[DFT-HSE06] W-Rh compound WRh3 in P63/mmc: calculated band gap = 0.00 eV
[DFT-HSE06] ZnTe (zinc telluride) in P6422, (11-20) facet, 7.1 Å thick layer: calculated smallest direct gap = 1.327 eV; vs experimental value: bulk ZnTe (F-43m): band gap 2.26 eV
[DFT-HSE06] Ga2S2Te, 2D slab: density of states within about 0.4 eV of the Fermi level = 0.205 states/eV per atom
[DFT (LDA)] Ti-Sn compound Ti3Sn in I4/mmm, (100) facet, 4.0 Å thick layer: density of states within about 0.2 eV of the Fermi level = 1.296 states/eV per atom
[DFT-r2SCAN] CaEuFe4Si4 (calcium europium iron silicide) in Cmmm (remark: doubtful: it relaxed to a cell whose proportions differ from the given one's by over 8%): energy of mixing from CaFe2Si2 and EuFe2Si2 in the I4/mmm structure = -1.829 meV/atom, Poisson's ratio (Hill average) = 0.264, longitudinal speed of sound in a polycrystal = 5.637 km/s, transverse speed of sound in a polycrystal = 3.191 km/s, elastic Debye temperature = 420.4 K
[DFT-HSE06] ZrNb3CN3 in P3m1: density of states within about 0.4 eV of the Fermi level = 0.317 states/eV per atom
[DFT-r2SCAN] Sb4SiS8 in F-43m: hole mass (harmonic mean over directions) = 0.657 m_e, median energy of the optical transitions = 4.011 eV
[DD-r2SCANH] USb2O6 in C2/m: calculated widest gap near the Fermi level = 2.926 eV, calculated gap between filled and empty levels = 2.926 eV
[DFT-r2SCAN] LaSc2In3 in P4/mmm: volume = 25.0 Å³ per atom
[DFT-r2SCAN] Ti6Sn2O in P-3m1, neutral Sn interstitial, 27-atom cell, from the pure elements: formation energy = 4.67 eV
[DFT-HSE06] TiSnPt2S8 (titanium tin platinum sulfide) in P2/m, neutral S antisite on the Pt site (site 2 of 2), supercell of 24 atoms: calculated gap between filled and empty levels = 0.042 eV
[DFT-r2SCAN] Ba3Rh3CuIr2Sn6 in F222: density = 8.539 g/cm³, mean distance to the nearest neighbour = 2.783 Å, lattice constant a = 6.347 Å, lattice constant b = 11.53 Å, lattice constant c = 19.99 Å, mean distance from Ir to its 4 nearest neighbours = 2.628 Å